When Sc$_{4}$AuZn$_{3}$ (space group P4/mmm, no. 123) is calculated with HSE06, the density of states within about 0.2 eV of the Fermi level is 0.375 states/eV per atom. In experiments on CuSnF6 (P-1), the volume is 13.44 Å³/atom (diffraction). When CuSnF$_{6}$ (space group P-1, no. 2) is calculated with r²SCAN+rVV10, the volume is 12.5 Å³/atom. We ran HISS on MgCoGe (space group P4/nmm) and found that its volume is 15.0 Å³/atom. We ran LDA on ordered ReSTe$_{0.75}$Se$_{0.25}$ (space group R3m, no. 160) (-0.5% biaxial strain in the (0001) plane) and found that its density of states within about 0.4 eV of the Fermi level is 0.233 states/eV per atom, its energy relative to the unstrained cell is 0.538 meV/atom and its mean in-plane stress, positive in tension is -1.066 GPa. We ran HSE06 on ScPdNi$_{4}$ (space group F-43m, no. 216) and found that its energy of formation is -0.30 eV/atom. When KMgBiCl6 (space group P312) is calculated with r²SCAN, the lowest optical phonon at the zone centre (negative if imaginary) is 33.60 cm⁻¹, the mean electronic relative permittivity is 2.887, the long-wavelength refractive index (mean over directions) is 1.699 and the birefringence (extraordinary less ordinary index) is -0.135. When WTiGe2 (space group P-6m2) is calculated with PET-OMAD-S (machine-learned potential), the bulk modulus is 160 GPa. We ran r²SCAN on L12-ordered Ni$_{3}$Co (+2.4% biaxial strain in the (001) plane, other dimensions held) (remark: doubtful: the cells may be in different spin or electronic states, so their differences needn't come from the stated change) and found that its mean distance to the nearest neighbour is 2.496 Å and its shortest distance from Co to its first shell of neighbours is 2.496 Å. We ran PET-OMAD-S (machine-learned potential) on Pd6HfSn (space group Fm-3m) and found that its volume is 15.5 Å³/atom. When ordered LaYP$_{0.5}$Sb$_{0.5}$Bi (space group P2/m, no. 10) (-2.4% biaxial strain in the (100) plane) is calculated with r²SCAN, the volume is 30.7 Å³/atom. When KSnH (space group Ama2) (-3% biaxial strain in the (001) plane) is calculated with HSE06 (remark: doubtful: the cells may differ in a second way, such as a distortion that only some of them made, so their differences needn't come from the stated change), the lattice constant c is 5.769 Å, the density is 3.171 g/cm³, the mean distance to the nearest neighbour is 2.087 Å, the shortest distance from Sn to its first shell of neighbours is 1.806 Å, the longest distance from Sn to its first shell of neighbours is 1.806 Å and the strain normal to the (001) plane is 4.642 %. When ordered Rb$_{0.5}$Na$_{0.25}$K$_{0.25}$H (space group Cmmm, no. 65) is calculated with r²SCAN+D3(BJ)-ATM+SOC, the volume is 22.5 Å³/atom. We ran r²SCAN on TiNb2Mn3 (space group P4/mmm) (-1% uniaxial strain along [100]) and found that its lowest optical phonon at the zone centre (negative if imaginary) is 102.4 cm⁻¹. We ran PET-MAD-S 1.6 (machine-learned potential) on TiRh$_{7}$ (space group Fm-3m, no. 225) (+1% biaxial strain in the (001) plane) and found that its volume is 14.0 Å³/atom. We ran r²SCAN on TiMo$_{2}$TaSi$_{4}$ (space group Pmm2, no. 25) (remark: without LO-TO splitting) and found that its top optical phonon is 421 cm-1. We ran r²SCAN+D3(BJ) on Pt$_{3}$TeS$_{2}$Se$_{3}$ (space group Cm, no. 8) and found that its energy of formation is -0.44 eV/atom.